Compound & Space group & System & Method & Remark & Result & lab value \\
\hline
Ca2SnSe4 & Cmmm & neutral Se vacancy (4-fold site), 28-atom cell, from the pure elements & PBEsol & - & formation energy E_f 1.29 eV & - \\
orthorhombic Ca4Nb4SnGe3 & Amm2, #38 & - & r2SCAN & - & mean atomic volume 22.7 Å3/atom & - \\
monoclinic Co2Pt3Ni4 & C2/m, #12 & (100) surface, 10.4 Å thick & PBEsol & - & magnetization M 0.88 μB per atom & - \\
LaTaO4 & Cmc21 & - & HSE06 & - & a-axis length 3.940 Å; b 14.80 Å; length of lattice vector c 5.636 Å & a = 3.931, b = 14.793, c = 5.618 Å (diffraction, on the paper's own axes) \\
orthorhombic P4N6O & Pnnm, #58 & (010) surface, 3.4 Å thick & AM05 & - & electron affinity 4.84 eV & - \\
orthorhombic Hg3S2Se & Cmc2_1, #36 & (010) surface, 7.3 Å thick & HISS+SOC & - & VBM depth below vacuum 6.33 eV & - \\
tetragonal TiPtAu & P4/nmm, #129 & (101) surface, 9.3 Å thick & TM & doubtful: it includes the strain energy of another functional's geometry & surface energy γ 2.60 J m-2 & - \\
orthorhombic IrSbS & Pca2_1, #29 & (100) surface, 12.1 Å thick & r²SCAN+D3(BJ) & - & surface energy γ 1.60 J m-2 & - \\